Simulation summary

Experiment gives Na2 O1 (Fm-3m) a formation enthalpy of -415.9 kJ/mol (298 K).
Task: estimate the DFT (r2SCAN) result for Na2 O1 (I4/mmm).
Answer: enthalpy of formation -1.31 eV/atom

Task: estimate the r2SCAN+rVV10 result for Ag3 K1 S2 (P3̄m1).
Answer: enthalpy of formation -0.43 eV/atom

Task: estimate the DFT (r2SCAN) result for Mg2 O6 Ru1 Sc1 (P1̄).
Answer: enthalpy of formation -2.52 eV/atom

Task: estimate the DFT (r2SCAN) result for N3 Pa1 Sb2 U2 (P4/nmm).
Answer: enthalpy of formation -1.42 eV/atom

Task: estimate the r2SCAN+rVV10 result for Rb2Mn3SnAs4 (Cm).
Answer: enthalpy of formation -0.54 eV/atom

Task: estimate the r2SCAN+U result for Mn2TaO6 (P42nm).
Answer: enthalpy of formation -2.40 eV/atom

Q: What does DFT (r2SCAN) give for Cu5 Li1 Si2 (P2₁/m)?
A: The enthalpy of formation is -0.12 eV/atom.

Task: estimate the r2SCAN+rVV10 result for Au1 Cl6 Cu1 Rb2 (I4/mmm).
Answer: enthalpy of formation -1.36 eV/atom

Q: What does DFT (r2SCAN) give for Ag1 Cl2 Cs1 (I4̄2d)?
A: The enthalpy of formation is -1.44 eV/atom.

Q: What does r2SCAN+rVV10 give for CoFeSe2 (P-4m2)?
A: The enthalpy of formation is -0.29 eV/atom.

Task: estimate the r2SCAN+rVV10 result for Ruddlesden–Popper Cs₂PbBr₄.
Answer: enthalpy of formation -1.62 eV/atom

Q: What does DFT (r2SCAN) give for Mg2 O6 Ti1 Zr1 (R3)?
A: The enthalpy of formation is -3.30 eV/atom.

Task: estimate the DFT (r2SCAN) result for Cs3 Ni1 S3 (C2/m).
Answer: enthalpy of formation -1.02 eV/atom

Q: What does r2SCAN+rVV10 give for MnOCl₂·2H₂O (C2/m)?
A: The enthalpy of formation is -1.21 eV/atom.

Q: What does DFT (r2SCAN) give for F2 I1 K2 Na1 (P4/mmm)?
A: The enthalpy of formation is -2.51 eV/atom.

As measured, Si2ON2 (Cmc21) has a formation enthalpy of -1.84 eV/atom (powder, 298.15 K, Knudsen-cell mass spectrometry).
Q: What does DFT (PBE) give for sinoite (Si₂ON₂)?
A: The enthalpy of formation is -1.61 eV/atom.

Q: What does DFT (r2SCAN) give for Al2 In1 Pt2 (P3̄m1)?
A: The enthalpy of formation is -0.84 eV/atom.

Task: estimate the DFT (r2SCAN) result for K2Fe4O7 (P-31m).
Answer: enthalpy of formation -1.76 eV/atom

Q: What does hybrid DFT (HSE06) give for B2 F8 Li1 Na1 (R32)?
A: The enthalpy of formation is -3.06 eV/atom.

Task: estimate the DFT (r2SCAN) result for Ca2 Fe1 O4 (I4/mmm).
Answer: enthalpy of formation -2.55 eV/atom

Task: estimate the DFT (PBE) result for Eu1 La1 Ni2 O6 (Pmc2₁).
Answer: enthalpy of formation -1.99 eV/atom

Task: estimate the DFT (r2SCAN) result for Ba3In2P4 (Pnnm).
Answer: enthalpy of formation -1.02 eV/atom

Task: estimate the DFT (r2SCAN) result for Ir17 Mo2 U1 (R3̄m).
Answer: enthalpy of formation -0.21 eV/atom

Q: What does DFT (r2SCAN) give for F4 Li1 Ni1 (P2₁/c)?
A: The enthalpy of formation is -2.40 eV/atom.

Task: estimate the DFT (r2SCAN) result for Cr2O4(OH)·H2O (P1).
Answer: enthalpy of formation -1.59 eV/atom

Task: estimate the DFT (r2SCAN) result for Fe1 O5 Sr4 (Pmmm).
Answer: enthalpy of formation -2.67 eV/atom

Q: What does DFT (r2SCAN) give for MnRhZn (Imm2)?
A: The enthalpy of formation is -0.41 eV/atom.

Task: estimate the DFT (PBE) result for Al1 Ca1 Ge1 (P6̄m2).
Answer: enthalpy of formation -0.44 eV/atom

Q: What does DFT (r2SCAN) give for HoCd2Si2 (I4/mmm)?
A: The enthalpy of formation is -0.17 eV/atom.

Q: What does DFT (r2SCAN) give for Co6 Li1 P4 (P6̄m2)?
A: The enthalpy of formation is -0.56 eV/atom.

Task: estimate the DFT (r2SCAN) result for F6 Hf1 K1 Li1 (P4/nmm).
Answer: enthalpy of formation -3.69 eV/atom

Task: estimate the DFT (r2SCAN) result for Rh2Ge3S3 (R-3).
Answer: enthalpy of formation -0.51 eV/atom